| Compound | Space group | System | Theory | Remark | Highest zone-center phonon frequency [cm-1] | measured |
|---|---|---|---|---|---|---|
| Zn3Ag3Al2 | P-62m | - | PBEsol | without LO-TO splitting | 271 | - |
| LiScSe2 | R-3m | - | PET-OMAD-S (machine-learned potential) | without LO-TO splitting | 317 | - |
| Ta2WSiC4 | P3m1 | +0.8% biaxial strain in the (0001) plane | HSE06 | without LO-TO splitting | 741 | - |
| Li2BaSrSb2 | P-4m2, tetragonal | - | HSE06 | without LO-TO splitting | 243 | - |
| Mg4ZnSSeTe3 | Cm, monoclinic | - | PBEsol | without LO-TO splitting | 337 | - |
| Ni3In2Se2 | R-3m, rhombohedral | pressure: 16 GPa | SevenNet-0 (machine-learned potential) | without LO-TO splitting | 346 | - |
| V5Mo2 | I4/mmm | - | HSE06 | without LO-TO splitting | 308 | - |
| SnGe5Si2 | Cmm2 | +4.5% biaxial strain in the (001) plane | r2SCAN | without LO-TO splitting | 361 | - |
| Ti2TaAl5 | Pmmm, orthorhombic | - | PBEsol | without LO-TO splitting | 359 | - |
| Rb2AuF | R-3m, rhombohedral | - | GAM | without LO-TO splitting | 152 | - |
| BaMgAsBr | P4/nmm, tetragonal | (110) biaxial strain, ε = +1% | PBEsol | without LO-TO splitting | 265 | - |
| Cd3Mn3S2Se4 | P-3m1, trigonal | - | r2SCAN | not the ground state; without LO-TO splitting | 264 | - |
| Na2LiTaS4 | P-42m, tetragonal | -1% [100] uniaxial strain | PBEsol | without LO-TO splitting | 443 | - |
| SrCaAl4O8 | F-43m, cubic | - | r2SCAN | without LO-TO splitting | 810 | - |
| FeC2N2S2 | C2/m, monoclinic | -0.75% [100] uniaxial strain | rVV10 | not the ground state; without LO-TO splitting | 2050 | - |
| TaNbCN | Pmn21, orthorhombic | - | PBEsol | without LO-TO splitting | 736 | - |
| Cu2Ga2Se3Te | C2, monoclinic | - | HSE06 | without LO-TO splitting | 242 | - |
| WPtCd | P4/nmm, tetragonal | (001) biaxial strain, ε = +1.5% | r2SCAN | without LO-TO splitting | 207 | - |
| NaCuC2 | P4/mmm, tetragonal | - | r²SCAN+D4 | without LO-TO splitting | 2004 | - |
| Ca3PbF8 | Pm-3m | +1.6% biaxial strain in the (001) plane, other dimensions held | PBEsol | without LO-TO splitting | 376 | - |
| AlB2-type HfB2 | - | - | r2SCAN | without LO-TO splitting | 816 | - |
| MgAg2GeSe4 | I-42m | - | PET-OMAD-S (machine-learned potential) | without LO-TO splitting | 276 | - |
| D03-ordered Fe3Al | - | (001) biaxial strain, ε_∥ = +2%, ε_⊥ = 0 | PBEsol | without LO-TO splitting | 348 | - |
| MoRh2 | Cmcm, orthorhombic | - | r2SCAN | without LO-TO splitting | 241 | - |
| In2Al3As5 | I-4m2 | at 1 GPa | MACE-MPA-0+D3(BJ) (machine-learned potential) | without LO-TO splitting | 356 | - |
| CuGaSe2 | P-4m2, tetragonal | - | PET-OMAD-S (machine-learned potential) | without LO-TO splitting | 253 | CuGaSe2 (chalcopyrite, I-42d): highest zone-centre phonon = 273 cm⁻¹ (single crystal, E mode, Raman) |
| InN | F-43m, cubic | (001) biaxial strain, ε = +0.8% | GFN1-xTB (tight binding) | without LO-TO splitting | 421 | InN (F-43m): highest zone-centre phonon = 457 cm⁻¹ (film, Raman scattering) |
| WPd2 | Immm, orthorhombic | (001) biaxial strain, ε = +2% | HSEsol | without LO-TO splitting | 236 | - |
| CaGeSeO6 | P312 | - | r2SCAN | without LO-TO splitting | 740 | - |
| ZrNi2Si2 | I4/mmm, tetragonal | at the lattice parameters of TaNi2Si2 | r2SCAN | without LO-TO splitting | 530 | - |
| CsPtH2 | Cmcm | on the lattice of FrPtH2 | HSE06 | without LO-TO splitting | 1596 | - |
| Mg3Hf4Zr2 | P-1, triclinic | pressure: 1 GPa | PET-MAD-S 1.6 (machine-learned potential) | without LO-TO splitting | 233 | - |